strontium aluminum tantalate (Sr2AlTaO6) (C2/m), under uniaxial strain of -1.5% in the [010] direction by PBEsol → energy relative to the unstrained cell 2.397 meV/atom, uniaxial stress, positive in tension -4.411 GPa
lonsdaleite elemental silicon, +1.5% isotropic strain within the (0001) plane by SCC-DFTB (tight binding) (remark: without LO-TO splitting) → top optical phonon 501 cm-1; vs experiment: unstrained Si (4-layer polytype, P63/mmc): highest zone-centre phonon = 516 cm⁻¹ (powder, Raman at room temperature)
Pd5AuSn2 (Amm2) by PBE (remark: doubtful: it includes the strain energy of another functional's geometry) → energy of formation -0.28 eV/atom
rubidium trifluorocadmate (RbCdF3) (Pm-3m), same cell size and shape as RbZnF3 by PET-MAD-S 1.6 (machine-learned potential) (remark: without LO-TO splitting) → top optical phonon 676 cm-1
Nb5S4 (I4/m) by r2SCAN → density of states within about 0.2 eV of the Fermi level 0.503 states/eV per atom
Mo2Re2SSe7 (P3m1), at 6 GPa by r2SCAN+D3(BJ) → calculated band gap 0.00 eV
TiO2 (P42/nmc) by PBEsol (remark: doubtful: the cell is unstable against strain in DFT) → elastic constant C11 300.0 GPa, elastic constant C12 331.8 GPa, elastic constant C13 67.77 GPa, elastic constant C33 193.5 GPa, elastic constant C44 -152.1 GPa
AlB2N2P (Cm), -1.5% uniaxial strain along [001], other dimensions held by r2SCAN → calculated smallest direct gap 2.175 eV
ScBi2FeO6 (R3), +3% biaxial strain in the (0001) plane by PBE → calculated band gap 1.00 eV
potassium aluminium molybdate (KAlMo2O8) (P-3m1), at 1.5 GPa by PBEsol → static permittivity 6.7
hafnium(IV) oxide (HfO2) (Pca21), +3% isotropic strain within the (001) plane by PET-OMat-S (machine-learned potential) → volume 11.8 Å³/atom; vs experiment: unstrained HfO2 (P21/c): volume = 11.53 Å³/atom (diffraction)
ordered Co2Ge0.5Sn0.5 (P-6m2) by optB86b-vdW (remark: doubtful: it includes the strain energy of another functional's geometry) → energy of formation 0.05 eV/atom
CsLiS (P63/mmc) by PET-OMAD-S+D3(BJ) (machine-learned potential) (remark: without LO-TO splitting) → top optical phonon 397 cm-1
vanadium(II) selenide (VSe) (Cmcm) by PBEsol → lattice constant a 3.781 Å, lattice constant b 5.963 Å, lattice constant c 5.935 Å, density 6.448 g/cm³, mean distance to the nearest neighbour 2.552 Å, shortest distance from V to its first shell of neighbours 2.552 Å
GeScInTe4 (Cmme) by PBE → density 5.769 g/cm³, mean distance to the nearest neighbour 2.953 Å, lattice constant a 8.464 Å, lattice constant b 12.09 Å, lattice constant c 8.358 Å
Fe3Co10Pt (P3m1), -2% biaxial strain in the (0001) plane by PBEsol → density of states within about 0.4 eV of the Fermi level 1.173 states/eV per atom, spin polarisation near the Fermi level -28.97 %, largest spin moment on one atom 2.129 μB, energy relative to the unstrained cell 14.19 meV/atom, mean in-plane stress, positive in tension -10.81 GPa
CoNiSi (F-43m) by PBE → density of states within about 0.2 eV of the Fermi level 1.598 states/eV per atom, mean Fermi velocity 1.902 10⁵ m/s, spin polarisation near the Fermi level -67.50 %, largest spin moment on one atom 1.338 μB
CuSbPI (P3m1) by PBE+D3(BJ) → volume 23.2 Å³/atom
Zn2STe (P3m1), -0.75% biaxial strain in the (11-20) plane by PBE+D3(BJ) → hole mass (harmonic mean over directions) 0.254 m_e, energy relative to the unstrained cell 0.979 meV/atom, mean in-plane stress, positive in tension -0.817 GPa
Ti3InN4 (Pm-3m) by PET-MAD-S 1.6 (machine-learned potential) → shear modulus (Hill average) 142.2 GPa, Young's modulus (Hill average) 360.4 GPa, elastic constant C11 455.6 GPa, elastic constant C12 159.1 GPa, elastic constant C44 138.4 GPa
In2Ga2SeTe3 (Fmm2), +3% (100) biaxial strain, out-of-plane dimension fixed by RPBE → mean electron mass 0.21 m_e
Sc2ZrAs2Se2 (Pmmm), -1% biaxial strain in the (001) plane by LDA → longest distance from Sc to its first shell of neighbours 2.661 Å, strain normal to the (001) plane 0.265 %
TiV2NbO8 (Cmmm) by SCAN → density of states within about 0.4 eV of the Fermi level 0.270 states/eV per atom, spin polarisation near the Fermi level 98.33 %, largest spin moment on one atom 1.403 μB
ScGa3Al2N6 (Cm) by optB88-vdW (remark: doubtful: it includes the strain energy of another functional's geometry) → energy of formation -1.31 eV/atom